r²SCAN gives Mo3Ir (space group Pm-3n) a volume of 15.3 Å³/atom.
GGA-PBEsol predicts that Mo1 Nb1 V1 (space group I4mm) has a volume of 15.2 Å³/atom.
As measured, La (Fm-3m) at ambient pressure has a volume of 37.30 Å³/atom (diffraction). GGA-PBE gives hcp La (at 4 GPa) a volume of 33.0 Å³/atom.
Experiment gives NbSiAs (P4/nmm) a volume of 16.04 Å³/atom (diffraction). GGA-PBE gives NbSiAs (space group P4/nmm) a volume of 16.4 Å³/atom.